Simulation summary

With DFT-LDA, we obtain for Sc2In3B3N8 (Pm) a hole mass (harmonic mean over directions) of 0.601 m_e.
Calculations on AgCuCl2 (P3m1) with PET-OMAD-S (machine-learned potential) yield a lowest optical phonon at the zone centre (negative if imaginary) of 26.44 cm⁻¹.
With GGA-PBE, we obtain for orthorhombic Ag3Sn (+0.8% uniaxial deformation along [001]) a density of states within about 0.2 eV of the Fermi level of 0.296 states/eV per atom, an energy relative to the unstrained cell of 0.251 meV/atom and a uniaxial stress, positive in tension of 0.282 GPa.
With SCAN, we obtain for TiVGe4 (F222) (remark: doubtful: it includes the strain energy of another functional's geometry) a formation energy of -0.32 eV per atom.
With GGA-PBE, we obtain for TiPtS4 (P2/m) (remark: doubtful: the gap is so narrow that the bands may be inverted) a hole mass (harmonic mean over directions) of 0.414 m_e.
Calculations on tetragonal GeS2 (I-42d) with DFT-LDA yield a lattice constant a of 5.350 Å, a lattice constant c of 9.210 Å, a density of 3.446 g/cm³ and a mean distance to the nearest neighbour of 2.219 Å. As measured, it has a = 5.48, c = 9.14 Å (II). As measured, GeS2 (phase not stated) has a density of 2.94 g/cm³ (287 K).
Calculations on w-BAs ((0001)-plane biaxial strain: +2.4%) with GGA-PBE yield an energy relative to the unstrained cell of 16.99 meV/atom and a mean in-plane stress, positive in tension of 7.691 GPa.
With SevenNet-0 (machine-learned potential), we obtain for Cd3SSeTe (P3m1) a bulk modulus of 40 GPa.
With Stillinger-Weber (force field), we obtain for wurtzite ZnS (P63mc) (+0.75% uniaxial strain along [0001]) a lowest optical phonon at the zone centre (negative if imaginary) of 83.25 cm⁻¹.
Calculations on Cs2CuPBr6 (P4/mmm) with SevenNet-l3i5 (machine-learned potential) yield a bulk modulus of 23 GPa.
Calculations on Zn3Al2Ge3N8 (Pm) (-2.4% uniaxial deformation along [100]) with GGA-PBEsol yield a density of states within about 0.4 eV of the Fermi level of 0.140 states/eV per atom, an energy relative to the unstrained cell of 3.536 meV/atom and a uniaxial stress, positive in tension of -3.859 GPa.
Calculations on Pb2ZrTiO6 (P4mm) with DFT-LDA (remark: doubtful: it includes the strain energy of another functional's geometry) yield a formation energy of -2.68 eV per atom.
With GGA-PBE, we obtain for PdLiAl4 (R-3m) (at a pressure of 7.5 GPa) a volume of 16.1 Å³ per atom.
Calculations on AlCu (P4/mmm) ((110)-plane biaxial strain: -2%) with GGA-PBEsol yield a volume of 12.7 Å³ per atom. In experiments on unstrained AlCu (C2/m), the volume is 14.03 Å³/atom (diffraction).
With GGA-PBE, we obtain for YFe5 (P6/mmm) a magnetic moment of 1.48 μB per atom.
With PET-OMAD-S+D3(BJ) (machine-learned potential), we obtain for HfPtSi (F-43m) a shear modulus (Hill average) of 65.74 GPa, a Young's modulus (Hill average) of 177.2 GPa, an elastic constant C11 of 262.6 GPa, an elastic constant C12 of 159.9 GPa, an elastic constant C44 of 77.60 GPa and a Poisson's ratio (Hill average) of 0.348.
With PET-OMAD-S (machine-learned potential), we obtain for NbMoN2 (P-6m2) a volume of 10.3 Å³ per atom.
Calculations on Hf2Zr2C3N (R3m) (+1.5% uniaxial deformation along [0001]) with DFT-LDA yield a calculated band gap of 0.00 eV.
Calculations on NiCuAl2 (P4/mmm) (+2% uniaxial strain along [001]) with GGA-PBEsol yield a lowest optical phonon at the zone centre (negative if imaginary) of 148.8 cm⁻¹.
Calculations on Y2AsTe2S (P-3m1) with GGA-PBE yield a density of states within about 0.2 eV of the Fermi level of 0.815 states/eV per atom.
Calculations on delafossite CuInO2 (R-3m) (+2.25% biaxial strain in the (0001) plane) with PW91 yield an energy relative to the unstrained cell of 7.269 meV/atom and a mean in-plane stress, positive in tension of 3.482 GPa.
Calculations on Si7C6Ge (R3m) (at a pressure of 8 GPa) with GFN1-xTB (tight binding) yield a density of states within about 0.4 eV of the Fermi level of 0.167 states/eV per atom.
With GGA-PBE, we obtain for Ta3V3Sb2 (Pmm2) a formation energy of -0.09 eV per atom.
With DFT-LDA, we obtain for Zr3NbO8 (P4/mmm) (at 4.5 GPa) a calculated band gap of 0.00 eV.